DFT results

Task: estimate the r2SCAN result for rock-salt KCl.
Answer: volume 31.1 Å³/atom
In the lab, it shows a volume of 31.15 Å³/atom (diffraction).

Q: What does PBE give for ZnAl (space group R-3m) (under biaxial strain of +3% in the (0001) plane, other dimensions fixed)?
A: The density of states within about 0.2 eV of the Fermi level is 0.333 states/eV per atom, the mean Fermi velocity is 14.01 10⁵ m/s, the energy relative to the unstrained cell is 12.49 meV/atom and the mean in-plane stress, positive in tension is 4.022 GPa.

Task: estimate the PBE result for RuRh (space group P3m1).
Answer: density of states within about 0.2 eV of the Fermi level 1.079 states/eV per atom

Q: What does PET-MAD-S 1.6 (machine-learned potential) give for NaBr2F (space group P4/mmm) (remark: without LO-TO splitting)?
A: The highest zone-center phonon is 292 cm-1.

Task: estimate the PBEsol result for Ba2MnVSb4 (space group I-4m2) (+3% biaxial strain in the (001) plane, other dimensions held) (remark: not the ground state).
Answer: density of states within about 0.2 eV of the Fermi level 0.656 states/eV per atom, spin polarisation near the Fermi level -12.52 %, largest spin moment on one atom 3.273 μB and mean in-plane stress, positive in tension 2.543 GPa

Task: estimate the revTPSS result for TaTi2VSi4 (space group Pmm2) (in the HfTi2VSi4 lattice).
Answer: density of states within about 0.2 eV of the Fermi level 0.609 states/eV per atom

Q: What does LDA give for VCo3Si8 (space group Cmmm) (remark: doubtful: it includes the strain energy of another functional's geometry)?
A: The formation energy is -0.39 eV/atom.

Task: estimate the PBEsol result for Ba2TiSnO6 (space group Fm-3m).
Answer: volume 13.3 Å³/atom

Q: What does PBEsol give for Ag5CuSn2 (space group Pmm2) (biaxially strained by +1.5% in the (001) plane)?
A: The volume is 17.7 Å³/atom.

Task: estimate the r2SCAN result for TiNiSi2 (space group P4/mmm).
Answer: formation energy -0.48 eV/atom

Task: estimate the MACE-MPA-0 (machine-learned potential) result for TiGaSb (space group Fdd2) (biaxially strained by +2.4% in the (010) plane).
Answer: volume 18.7 Å³/atom

Q: What does LDA give for InGa3Al2N6 (space group Cm) (biaxially strained by +1.5% in the (001) plane)?
A: The lattice constant a is 11.94 Å, the lattice constant b is 3.232 Å, the lattice constant c is 7.500 Å, the density is 5.502 g/cm³, the mean distance to the nearest neighbour is 1.925 Å and the shortest distance from In to its first shell of neighbours is 2.089 Å.

Task: estimate the PBEsol result for LiNbS3 (space group R-3c) (16 GPa).
Answer: volume 16.3 Å³/atom

Q: What does PBE+U give for Cs2V2O3F2 (space group C2/m)?
A: The magnetic moment is 0.00 μB/atom.

Q: What does PBE give for Ru2CoNiSi8 (space group P2/m) (6 GPa)?
A: The volume is 13.6 Å³/atom.

Q: What does PBE give for Ga5AlP3As3 (space group Pmm2) (remark: doubtful)?
A: The electron effective mass is 0.09 m_e.